Calculated properties

Calculations on CdZn5S6 (R3, #146) with mBJ yield a theoretical VBM–CBM gap of 3.5 eV.

Calculations on Ba2FeTaO6 (barium iron tantalate) (Fm-3m, #225) (P4/mmm atomic arrangement with 100% mixed pairs) with mBEEF (remark: not the ground state) yield a theoretical VBM–CBM gap of 1.1 eV.

With DFT-r2SCAN, we obtain for Ba3GeS4 (P4/mmm, #123) a ρ_calc of 4.186 g/cm3, a mean NN distance of 2.965 Å, a unit-cell parameter a of 4.428 Å, a unit-cell parameter c of 12.40 Å and a Ge-site bond length averaged over the 6 nearest neighbours of 3.041 Å.

With GW (G₀W₀@r²SCAN), we obtain for Cd5HgS3TeSe2 (Cm, #8) ((001) biaxial strain, ε = -1.6%) a theoretical VBM–CBM gap of 1.1 eV.

With DFT-r2SCAN, we obtain for Mg3S2Te (P6_3mc, #186) a K0 of 50 GPa.

Calculations on Ca2CuInO3S (P4/nmm, #129) (using the Sr2CuInO3S cell parameters) with M06-SX yield a theoretical VBM–CBM gap of 1.6 eV.

Calculations on Mo2Co3Si (P63/mmc) with PET-OMat-S (machine-learned potential) yield a stiffness matrix element C44 of 119.7 GPa, a νH of 0.257, a speed of sound (longitudinal, polycrystalline) of 6.720 km/s, a polycrystalline shear wave velocity of 3.842 km/s and a Debye temperature (elastic) of 554.4 K.

Calculations on ZrMnGe (I4/mmm, #139) with DFT-r2SCAN yield a magnetization M of 1.2 μB/atom.

Calculations on Cu2ZnSnSe2Te2 (C2, #5) (+2.25% axial strain along [001] at fixed cross-section) with SG4 yield a D(E) averaged from about 0.2 eV below to about 0.2 eV above EF of 0.089 states/eV per atom.

Calculations on Y2Fe17C3 (R-3m, #166) with DFT-PBE yield a mean atomic volume of 12 Å³/atom.

Calculations on SiSb4Se7 (P-3m1, #164) with BEEF-vdW yield a K0 of 18 GPa.

Calculations on C10H5ClO3 (P-1, #2) (P = 2 GPa) with DD-r²SCANH yield a theoretical minimum vertical band gap of 5.293 eV.

With DFT-HSE06, we obtain for SrCoGaO6 (P312, #149) a magnetization M of 0.4 μB/atom.

With DFT-r2SCAN, we obtain for ZrHf2GeO8 (Cm, #8) (using the ZrTi2GeO8 cell parameters) a theoretical VBM–CBM gap of 4.8 eV.

Calculations on C5FeO5 (C2/c) (at 0.5 GPa) with HSE06+D3 yield a theoretical minimum vertical band gap of 4.894 eV.

With B1WC, we obtain for CsScMnI6 (P312, #149) ((0001) biaxial strain, ε = +3%) a theoretical VBM–CBM gap of 3.1 eV.

With PBEsol+DMFT, we obtain for Co6PtPd (Cm, #8) a largest paramagnetic-state d-shell local moment at long times of 1.134 μB, a maximum instantaneous local moment of a d shell of 1.731 μB and a quasiparticle mass renormalization of 2.772.

With DFT-HSE06, we obtain for CuGaSi2O6 (R3) a unit-cell parameter a of 4.745 Å, a unit-cell parameter c of 13.66 Å, a ρ_calc of 5.340 g/cm3, a mean NN distance of 1.805 Å, a shortest bond length from Ga to its first coordination sphere of 1.937 Å and a longest Ga–X distance (X = first-shell neighbor) of 2.139 Å.

With DFT-r2SCAN, we obtain for Pd8Sn2Bi (C2/m, #12) a D(E) averaged from about 0.4 eV below to about 0.4 eV above EF of 0.425 states/eV per atom.

With SevenNet-0 (machine-learned potential), we obtain for CaTiF6 (Fm-3m) a mean atomic volume of 18 Å³/atom. When CaTiF6 (R-3m) is measured, the volume is 16.99 Å³/atom (diffraction).

With DFT-r2SCAN, we obtain for WCrNi (Imma, #74) ((010) biaxial strain, ε = +1%) a longest Cr–X distance (X = first-shell neighbor) of 2.385 Å and a strain perpendicular to the (010) plane of -1.045 %.

With DFT-r2SCAN, we obtain for MgZnSeTe (R3m, #160) a lowest optical phonon frequency at Γ (imaginary shown as negative) of 45.04 cm^-1.

With PET-OMAD-S (machine-learned potential), we obtain for TiMo (C2/m, #12) an enthalpy of formation of -0.1 eV per atom.

With DFT-r2SCAN, we obtain for Ta2Mo3C2N3 (P3m1, #156) a mean atomic volume of 11 Å³/atom.

With DFT-r2SCAN, we obtain for MoMnFeZn (F-43m, #216) (remark: doubtful) a magnetization M of 1.3 μB/atom.

With DFT-r2SCAN, we obtain for Ni5CdP (P4/mmm, #123) a theoretical VBM–CBM gap of 0.0 eV.

With MACE-MPA-0 (machine-learned potential), we obtain for Hg6S3Se2Te (R3m, #160) an arithmetic mean of the Voigt and Reuss shear moduli of 13.25 GPa, a Hill-averaged Young's modulus of 35.90 GPa, a stiffness matrix element C11 of 59.49 GPa, a stiffness matrix element C12 of 33.69 GPa, a stiffness matrix element C13 of 28.21 GPa and a stiffness matrix element C33 of 70.82 GPa.

Calculations on CaCuFeGe2 (I-4m2) with vdW-DF-cx (remark: not the ground state) yield a magnetization M of 0.4 μB/atom.

With HSE06+D3, we obtain for BiN2F5 (Immm, #71) (+3% biaxial strain in (100), no Poisson relaxation) a theoretical VBM–CBM gap of 4.5 eV.

With DFT-r2SCAN, we obtain for TaNb2MoC4 (P-1, #2) (ordered P-1 structure) a mean atomic volume of 11 Å³/atom.

With DFT-PBEsol, we obtain for WOs2Ni (P4/mmm, #123) (using the WFe2Ni cell parameters) a mean NN distance of 2.519 Å and an Os-site bond length averaged over the 12 nearest neighbours of 2.530 Å.

With PET-OMat-S (machine-learned potential), we obtain for MnCu4In3 (P3m1, #156) a stiffness matrix element C44 of 10.74 GPa, a νH of 0.408, a speed of sound (longitudinal, polycrystalline) of 3.362 km/s, a polycrystalline shear wave velocity of 1.327 km/s and a Debye temperature (elastic) of 173.1 K.